Li2 S3 Ti1 (C2/m)
functional: HSE06
computed band gap Eg: 1.6 eV

Fe1 O6 Pb2 Re1 (I4/mmm)
functional: r2SCAN+U
calculated density: 9.78 g/cm3
energy relative to the most stable decomposition products: 51 meV per atom
DOS(EF): 0.26 per eV per atom

Au1 Cl5 Mn1 (I4)
functional: r2SCAN+U
E_f: -0.8 eV/atom

P2 S6 Ti1 (R3)
functional: r2SCAN
ε∞ (r2SCAN): 7.48

P2Br7Cl11 (P1)
functional: r2SCAN+D4
computed band gap Eg: 2.3 eV

Ca1 F6 Fe2 (Fddd)
functional: r2SCAN+U
remark: the magnetic order is undecided
magnetic moment per atom: 0.0 Bohr magnetons per atom

Ba1 I2 S6 V3 (P321)
functional: r2SCAN
volume: 30 Å^3/atom

B4 Y1 (P4/mbm)
functional: PBE
bulk modulus B0: 178 GPa
observed: bulk modulus 185 GPa (powder, high-pressure X-ray diffraction)

Al1 Cu1 Se4 Zn2 (I-4)
functional: r2SCAN
calculated density: 5.03 g/cm3
energy relative to the most stable decomposition products: 2 meV per atom
cohesive energy: 3.37 eV/atom

Cl3 Rb1 Sr1 (R-3)
functional: G0W0 from r2SCAN
min. Eg^dir (G0W0, r2SCAN start): 8.55 eV
ΔEg (direct minus fundamental, G0W0 from r²SCAN): 0.00 eV

Cs1 Ir1 O4 (C2/c)
functional: HSE06
computed lowest direct bandgap: 1.91 eV

V3BC (P21/m)
functional: r2SCAN
shear modulus: 183 GPa
Young's modulus: 443 GPa

B2 Ce1 Ir2 (Fddd)
functional: PBE
volume: 15 Å^3/atom
observed: volume 15.02 Å³/atom (diffraction)

KBaAs (P63/mmc)
functional: r2SCAN+rVV10
calculated density: 4.25 g/cm3
energy relative to the most stable decomposition products: -55 meV per atom
cohesive energy: 3.09 eV/atom

B10 C4 Ce3 (Amm2)
functional: r2SCAN
volume: 11 Å^3/atom

H3 Mn2 Na1 O1 (I-4m2)
functional: r2SCAN
computed band gap Eg: 1.6 eV